DFT results

| Compound | Symmetry | Case | Functional | Remark | Result | expt. |
|---|---|---|---|---|---|---|
| MgZnSe2 | P3m1 | +2.25% uniaxial strain along [0001], other dimensions held | PBEsol+D3 | - | strain energy E$_{s}$ 3.740 meV atom⁻¹; σ (uniaxial, tension positive) 2.100 GPa | - |
| BiNaSeTe | No. 156 | P3m1 order with 17% unlike pairs | DFT (PBE) | - | ρ 4.753 g cm⁻³; average distance from each atom to its closest neighbor 2.875 Å; a-axis length 5.186 Å; unit-cell parameter c 26.31 Å | - |
| NiAg | R-3m | - | DFT (PBEsol) | - | ρ 10.22 g cm⁻³; average distance from each atom to its closest neighbor 2.660 Å; a-axis length 2.690 Å; unit-cell parameter c 12.96 Å; shortest Ag nearest-neighbor distance 2.660 Å | - |
| AuBr$_{6}$Cs$_{2}$In | No. 31 | - | HSE06@PBE | - | calculated band gap E$_{g}$ 1.49 eV | - |
| cubic CsO4Cl | F-43m | - | DFT (PBE) | - | volume 22.0 Å³ per atom | volume 21.01 Å³/atom (diffraction) |
| defect chalcopyrite Al$_{2}$CdS$_{4}$ | - | - | DFT (PBEsol) | - | calculated direct band gap 2.865 eV | band gap 3.82 eV (single crystal, 295 K, transmittance and reflectance) |
| BrCl$_{3}$Ni$_{2}$ | No. 12 | - | DFT-LDA | doubtful | conduction-band effective mass 1.10 m_e | - |
| FeSb | No. 194 | spins alternating (10-10) planes | WC | - | density of states within about 0.4 eV of the Fermi energy 0.839 states/eV per atom; largest local magnetic moment (spin contribution) 1.447 μ_B | - |
| CuAu-ordered Ga2AsP | P-4m2 | - | rSCAN | - | calculated direct band gap 1.515 eV | GaP0.5As0.5 (alloy, F-43m): smallest direct gap 2.04 eV (polycrystal, 1e+17 carriers per cm³, 300 K, electroreflectance) |
| N$_{3}$Nb$_{2}$Ti | No. 12 | -2.4% biaxial strain in the (001) plane | PET-OMat-S (machine-learned potential) | - | strain energy E$_{s}$ 13.46 meV atom⁻¹; average in-plane stress (σ$_{xx}$ + σ$_{yy}$)/2 (tensile > 0) -8.495 GPa | - |
| ferroelectric orthorhombic O$_{2}$Zr | - | - | PBEsol0 | - | calculated direct band gap 6.355 eV | O2Zr (monoclinic, P21/c): smallest direct gap 5.3 eV (electron energy loss spectroscopy) |
| AlCu$_{2}$GaS$_{4}$ | No. 82 | - | PET-OMAD-S+D3(BJ) (machine-learned potential) | - | volume 17.6 Å³ per atom | - |
| Hf$_{2}$N$_{4}$RuTi | No. 47 | - | PET-OMat-S (machine-learned potential) | - | volume 10.8 Å³ per atom | - |
| Co$_{3}$S$_{4}$ | No. 227 | -0.75% biaxial strain in the (110) plane | PET-MAD-S 1.6 (machine-learned potential) | - | strain energy E$_{s}$ 0.833 meV atom⁻¹; average in-plane stress (σ$_{xx}$ + σ$_{yy}$)/2 (tensile > 0) -1.369 GPa | - |
| KLaTe$_{2}$ | No. 166 | +2% uniaxial strain along [1-100] | revPBE | - | volume 41.5 Å³ per atom | unstrained KLaTe2 (R-3m): volume 38.36 Å³/atom (diffraction) |
| MgSnO3 | I4/mcm | - | rigid-ion Morse (force field) | - | volume 11.9 Å³ per atom | - |
| AlB2-type MgB2 | P6/mmm | +3% uniaxial strain along [1-100] | PBE+D4 | - | volume 9.7 Å³ per atom | unstrained MgB2 (P6/mmm): volume 9.68 Å³/atom (diffraction) |
| C$_{5}$Ge$_{3}$Pb$_{2}$ | No. 5 | - | MACE-MPA-0 (machine-learned potential) | - | frequency of the lowest Γ-point optical mode (negative values denote imaginary frequencies) 86.25 cm-1 | - |
| Ag2Mn3VO8 | P31c | - | PBE+U | - | largest local magnetic moment (spin contribution) 3.930 μ_B | - |
| CoFePd$_{2}$ | No. 10 | - | DFT (PBEsol) | - | mean Fe-site bond distance (CN = 12) 2.639 Å | - |
| GeTi | No. 194 | - | DFT (PBE) | - | frequency of the lowest Γ-point optical mode (negative values denote imaginary frequencies) 102.7 cm-1 | - |
| NbO$_{8}$Ta$_{3}$ | No. 123 | - | MACE-MPA-0 (machine-learned potential) | - | bulk elastic modulus 301 GPa | - |
| CHf$_{2}$P$_{5}$Zr$_{4}$ | No. 156 | - | SevenNet-0 (machine-learned potential) | - | volume 17.4 Å³ per atom | - |
| double perovskite O$_{6}$Sr$_{2}$WZn | No. 14 | +0.75% uniaxial strain along [010] | HSE06@PBE | - | calculated band gap E$_{g}$ 4.98 eV | - |